{"compound": "trigonal Ba₃ZnNb₂O₉(0001) slab", "space_group": "#164", "system": "outermost layer a half layer of Zn, subsurface BaO₃, from the bulk band edges", "method": "hybrid DFT (HSE06)", "ionization potential [eV]": 5.30}
{"compound": "monoclinic Sr₂MgTeO₆(31-1) slab", "space_group": "#12", "system": "outermost layer O, subsurface O, from the bulk band edges", "method": "hybrid DFT (HSE06)", "ionization potential [eV]": 7.63}
{"compound": "orthorhombic YScS₃(121) slab", "space_group": "#62", "system": "outermost layer S, subsurface 2 S, from the bulk band edges", "method": "DFT (r2SCAN)", "ionization potential [eV]": 6.18}
{"compound": "tetragonal BiOSe(101) slab", "space_group": "#139", "system": "outermost layer Bi, subsurface O, from the bulk band edges", "method": "DFT (r2SCAN)", "ionization potential [eV]": 4.13}
{"compound": "sillimanite-type LiZn(SO₄)F(101) slab", "system": "outermost layer O (out of SOF), subsurface 2 O, ZnO, S₂O (out of S₂O₂) and ZnO, from the bulk band edges", "method": "DFT (r2SCAN)", "ionization potential [eV]": 8.78}
{"compound": "tetragonal Al₂BiAs(101) slab", "space_group": "#122", "system": "outermost layer a half layer of Al, subsurface Bi, from the bulk band edges", "method": "hybrid DFT (HSE06)", "ionization potential [eV]": 5.34}
{"compound": "monoclinic AgSiTeO₆(110) slab", "space_group": "#15", "system": "outermost layer Si, subsurface 2 O (out of TeO₂), O, O, Te (out of TeO₂) and Ag₂O₄, from the bulk band edges", "method": "hybrid DFT (HSE06)", "ionization potential [eV]": 7.22}
{"compound": "beta-CsSnI₃(110) slab", "system": "outermost layer a half layer of Sn₂I₂, subsurface I, from the bulk band edges", "method": "hybrid DFT (HSE06)", "ionization potential [eV]": 4.46, "measured": "CsSnI3 (Pnma): ionisation energy 5.63 eV (powder, He I UPS after Ar sputtering)"}
{"compound": "tetragonal Cs₃CdCl₅(100) slab", "space_group": "#140", "system": "outermost layer CsCl₂, subsurface CsCdCl, from the bulk band edges", "method": "r2SCAN+rVV10", "ionization potential [eV]": 6.06}
{"compound": "Zn2Ti3O8", "space_group": "P4332", "system": "(110) surface, ending in half a plane of Ti2O4 over 2 O, from the bulk band edges", "method": "hybrid DFT (HSE06)", "ionization potential [eV]": 8.98}
{"compound": "alpha-TeO2", "space_group": "P41212", "system": "(101) surface, ending in Te over O, from the bulk band edges", "method": "hybrid DFT (HSE06)", "ionization potential [eV]": 6.98}
{"compound": "Fe2B2O5", "space_group": "P-1", "system": "(10-1) surface, ending in O over Fe, B and 2 O, from the bulk band edges", "method": "r2SCAN+U", "ionization potential [eV]": 5.01}
{"compound": "cubic YMn₃Al₄O₁₂(211) slab", "space_group": "#204", "system": "outermost layer O, subsurface MnAl (out of YMnAl₂) and O, from the bulk band edges", "method": "r2SCAN+U", "ionization potential [eV]": 7.29}
{"compound": "orthorhombic La₂MgO₄(111) slab", "space_group": "#64", "system": "outermost layer O, subsurface O and La, from the bulk band edges", "method": "hybrid DFT (HSE06)", "ionization potential [eV]": 5.31}
{"compound": "2H-Si(10-10) slab", "system": "outermost layer Si, subsurface Si, from the bulk band edges", "method": "DFT (r2SCAN)", "ionization potential [eV]": 4.72, "measured": "Si (Fd-3m): ionisation energy 5.1 eV (photothreshold)"}
{"compound": "C8H18Cu3N12O6S2", "space_group": "P-1", "system": "(001) surface, ending in H over H, H, C and N, from the bulk band edges", "method": "r2SCAN+rVV10", "ionization potential [eV]": 5.29}